DFT results

We ran DFT (r2SCAN) on Mn2Be3B2 (No. 65) and found that its formation energy per atom is -0.2 eV/atom.
When Mg3TeO6 (No. 148) is calculated with DFT (r2SCAN), the modulus of rigidity is 77 GPa and the E-modulus is 194 GPa.
When the (20-1) surface of Ga2AlAsS3 (Cm) is calculated with r2SCAN+rVV10, the surface formation energy is 0.7 J/m^2.
When Sc12Co6Al (No. 204) (temperature: 300) is calculated with DFT (r2SCAN) (remark: without scattering by electrons or spins; metallic, and in good metals electrons carry most of the heat; the lattice part leaves out scattering by electrons, so may be too high), the r2SCAN Boltzmann-transport lattice thermal conductivity κl along the best-conducting direction at 300 K is 2.58 W/(m K), the directionally averaged lattice thermal conductivity κl at 300 K for a monoisotopic composition (Peierls–Boltzmann equation, r2SCAN) is 2.58 W/(m K), the a-axis lattice thermal conductivity at 300 K (r2SCAN, phonon BTE) is 2.58 W/(m K), the κ_lat,b (300 K, BTE, r2SCAN) is 2.58 W/(m K) and the c-axis phonon thermal conductivity κph at T = 300 K (Boltzmann transport equation, r²SCAN meta-GGA) is 2.58 W/(m K).
We ran DFT (r2SCAN) on SrAs2O6(20-21) surface (No. 162) and found that its surface formation energy is 0.9 J/m^2.
When ZrMoO4 (No. 65) is calculated with DFT (r2SCAN), the volumetric mass density is 5.71 g/cm^3, the energy above the convex hull of competing phases is 136 meV/atom, the cohesive energy (E_coh) is 6.57 eV/atom and the total density of states (TDOS) at EF is 0.19 per eV per atom.
We ran DFT (r2SCAN) on Ba4OF6(101) surface (No. 137) and found that its surface formation energy is 0.5 J/m^2.
When MnP-type RuAs is calculated with derived from VASP (r2SCAN) and from the RPA on formation and cohesion (on r2SCAN's orbitals), the formation energy difference (RPA − DFT) is 0.00 eV/atom.
We ran DFT (r2SCAN) on AuInO2 (No. 194) and found that its modulus of rigidity is 36 GPa and its E-modulus is 100 GPa.
When SrCu2O3 (No. 65) is calculated with DFT (r2SCAN), the B0 is 108 GPa.
When L21 Cu2TiIn is calculated with DFT (r2SCAN), the volumetric mass density is 8.08 g/cm^3, the energy above the convex hull of competing phases is 3 meV/atom, the cohesive energy (E_coh) is 3.88 eV/atom and the total density of states (TDOS) at EF is 0.45 per eV per atom.
We ran DD-RSH-CAM, as a correction to r2SCAN+rVV10 on HfSe2S(001) surface (No. 11) and found that its depth of the valence band maximum below the vacuum level from DD-RSH-CAM is 5.99 eV and its DD-RSH-CAM electron affinity is 5.18 eV.
Experiment gives Co2MnGe (Fm-3m) a formation enthalpy of -126.4 kJ/mol, or -0.3275 eV/atom (powder, 298 K, high-temperature direct synthesis calorimetry). When full-Heusler Co2MnGe is calculated with DFT (r2SCAN), the formation energy per atom is -0.3 eV/atom.
We ran AMSET (on r2SCAN's bands) on CuP4Se4I (No. 64) and found that its electron drift mobility in the PV cell is 11.8 cm2/V·s and its μh in the photovoltaic cell is 25.9 cm2/V·s.
We ran the RPA on the spins' coupling (on r2SCAN+U's orbitals) on Ni(OH)2 (No. 164) (remark: too small to rank the orders) and found that its energy of antiparallel relative to parallel spins in the random phase approximation is -1 meV per magnetic atom.
When Mg2ZnN2 (No. 139) is calculated with DFT (r2SCAN), the net spin moment is 0.0 μB per atom.
When the (331) surface of delta-YH2 (Fm-3m) is calculated with DFT (r2SCAN), the surface formation energy is 1.1 J/m^2.
When AsPO5 (P212121) is calculated with DFT (r2SCAN), the volumetric mass density is 3.92 g/cm^3, the energy above the convex hull of competing phases is -76 meV/atom and the cohesive energy (E_coh) is 4.67 eV/atom.
When Sr3SnCl8 (No. 139) is calculated with r2SCAN+rVV10, the modulus of rigidity is 15 GPa and the E-modulus is 39 GPa.
We ran DFT (r2SCAN) on MgZnS2 (P-4m2) and found that its cell volume per atom is 21 A^3/atom.
We ran hybrid DFT (HSE06) on BaTe3 (No. 113) and found that its calculated direct gap Eg^dir is 1.59 eV.
When Fe2CoAl4 (No. 139) is calculated with DFT (r2SCAN), the formation energy per atom is -0.2 eV/atom.
When Mg3P2 (No. 206) is calculated with DFT (r2SCAN), the modulus of rigidity is 36 GPa and the E-modulus is 90 GPa.
We ran DFT (r2SCAN) on SrPdIn3(102) surface (No. 62) and found that its surface formation energy is 0.8 J/m^2.
Experiment gives V2O3 (α-Al2O3 type (trigonal), R-3c) a shear modulus of 81.2 GPa (single crystal, 298 K, Hill average, ultrasonic pulse). When monoclinic V2O3 is calculated with r2SCAN+U, the modulus of rigidity is 97.7 GPa and the E-modulus is 255 GPa.
We ran the RPA on formation and cohesion (on r2SCAN's orbitals) on NaSbI4 (C2/m) and found that its RPA atomization energy per atom is 2.12 eV/atom and its RPA energy of formation ΔEf is -0.71 eV/atom.
We ran hybrid DFT (HSE06) on CuV4O11 (No. 8) and found that its formation energy per atom is -2.1 eV/atom.
We ran DFT (r2SCAN) on TiCo7 (No. 225) and found that its formation energy per atom is -0.1 eV/atom.
We ran PBEsol+DMFT at 600 K with a fixed double counting, paramagnetic on Nb4GaC2 (No. 63) and found that its paramagnetic DMFT band gap is 0.0 eV, its m*/m_DFT from DMFT is 1.08, its Sommerfeld constant per formula unit calculated within DMFT is 8.1 mJ/(mol K²), its largest instantaneous local magnetic moment along one axis from DMFT is 1.69 μ_B and its largest long-lived local moment along one axis in paramagnetic DMFT is 0.09 μ_B.
When Pr5Fe2B6 (No. 166) is calculated with DFT (r2SCAN) (remark: 4f moments left out), the net spin moment is 0.0 μB per atom.
We ran DFT (r2SCAN) on Na2MnGeS4(112) surface (No. 82) (remark: may be polar) and found that its surface formation energy is 0.6 J/m^2.
When Ti6Ge5 (Ibam) is calculated with DFT (r2SCAN), the modulus of rigidity is 93 GPa and the E-modulus is 227 GPa.